{"compound": "molybdenum tetrachloride", "space_group": "C2/m", "method": "r2SCAN+rVV10", "average volume per atom [A^3/atom]": 23.0}
{"compound": "RhTaO4", "space_group": "I41md", "method": "r2SCAN", "average volume per atom [A^3/atom]": 11.2}
{"compound": "Cs2AgNiF6", "space_group": "Cmcm", "method": "r2SCAN+U", "average volume per atom [A^3/atom]": 16.3}
{"compound": "CuCN", "space_group": "Cmc21", "system": "no spin", "method": "r2SCAN", "average volume per atom [A^3/atom]": 12.6}
{"compound": "cesium tin iodide", "space_group": "P4/mbm", "method": "r2SCAN+rVV10", "average volume per atom [A^3/atom]": 45.9, "experimental value": "CsSnI3 (Pnma): volume 43.59 Å³/atom (300 K, diffraction)"}
{"compound": "LaLuAu2O4", "space_group": "C2/m", "method": "HSE06", "average volume per atom [A^3/atom]": 17.5}
{"compound": "Ba2InBr5", "space_group": "I4/mcm", "method": "r2SCAN+rVV10", "average volume per atom [A^3/atom]": 33.9}
{"compound": "YbRhAs", "space_group": "P-62m", "method": "r2SCAN", "average volume per atom [A^3/atom]": 18.0}
{"compound": "Nb2IrB2", "space_group": "Cmmm", "system": "spin-paired calculation", "method": "PBE", "average volume per atom [A^3/atom]": 12.1}
{"compound": "Cu9O10", "space_group": "P2/m", "method": "r2SCAN", "average volume per atom [A^3/atom]": 11.6}
{"compound": "GdCuGe", "space_group": "P-6m2", "method": "r2SCAN", "average volume per atom [A^3/atom]": 19.9}
{"compound": "ScB2", "space_group": "Fd-3m", "method": "r2SCAN", "average volume per atom [A^3/atom]": 9.5, "experimental value": "ScB2 (P6/mmm): volume 10.08 Å³/atom (diffraction)"}
{"compound": "ordered BiI1.5Cl1.5", "space_group": "C2/c", "method": "r2SCAN+rVV10", "average volume per atom [A^3/atom]": 37.8}
{"compound": "Tl2CdSiSe4", "space_group": "I-42m", "method": "r2SCAN+rVV10", "average volume per atom [A^3/atom]": 26.6}
{"compound": "Ra2ScNbO6", "space_group": "I4/mmm", "method": "r2SCAN", "average volume per atom [A^3/atom]": 14.5}
{"compound": "La2TaN2", "space_group": "P4/nmm", "method": "r2SCAN", "average volume per atom [A^3/atom]": 18.7}
{"compound": "ScTa3Rh4", "space_group": "P4/mmm", "method": "PBE", "average volume per atom [A^3/atom]": 16.1}
{"compound": "ScCuAuZn", "space_group": "P4/nmm", "method": "r2SCAN", "average volume per atom [A^3/atom]": 16.2}
{"compound": "MgZn2-type UNi2", "method": "PBE", "average volume per atom [A^3/atom]": 14.5, "experimental value": "volume 14.69 Å³/atom (diffraction)"}
{"compound": "YCuO3", "space_group": "Pnma", "method": "r2SCAN", "average volume per atom [A^3/atom]": 11.2}
{"compound": "MgInI4", "space_group": "P222", "method": "r2SCAN+rVV10", "average volume per atom [A^3/atom]": 43.0}
{"compound": "SrGe(BO3)2", "space_group": "P21/c", "method": "r2SCAN", "average volume per atom [A^3/atom]": 10.8}
{"compound": "EuHfO3", "space_group": "Imma", "method": "r2SCAN", "average volume per atom [A^3/atom]": 13.6}
{"compound": "TiTa3C4", "space_group": "I4/mmm", "method": "r2SCAN", "average volume per atom [A^3/atom]": 10.9}
{"compound": "FeO(OH)", "space_group": "P213", "method": "r2SCAN+U", "average volume per atom [A^3/atom]": 7.9, "experimental value": "FeO(OH) (Cmc21): volume 9.31 Å³/atom (diffraction)"}
{"compound": "K2TeCl2F4", "space_group": "I4/mmm", "method": "r2SCAN+rVV10", "average volume per atom [A^3/atom]": 23.6}
{"compound": "Cs2LiAuI6", "space_group": "I4/mmm", "method": "r2SCAN+rVV10", "average volume per atom [A^3/atom]": 40.6}
{"compound": "lead magnesium tungstate", "space_group": "Pnnm", "method": "r2SCAN", "average volume per atom [A^3/atom]": 12.7, "experimental value": "Pb2MgWO6 (Pnma): volume 12.88 Å³/atom (diffraction)"}
{"compound": "K2PtBi", "space_group": "Amm2", "method": "r2SCAN", "average volume per atom [A^3/atom]": 33.1}
{"compound": "NaLiTe", "space_group": "P63/mmc", "method": "PBE", "average volume per atom [A^3/atom]": 25.2, "experimental value": "NaLiTe (Pnma): volume 25.07 Å³/atom (diffraction)"}
{"compound": "magnesium metasilicate post-perovskite", "method": "HSE06", "average volume per atom [A^3/atom]": 8.1, "experimental value": "MgSiO3 (Pbca): volume 10.40 Å³/atom (diffraction)"}
{"compound": "NiMn2P3O9F3", "space_group": "P-3m1", "method": "r2SCAN+rVV10", "average volume per atom [A^3/atom]": 11.7}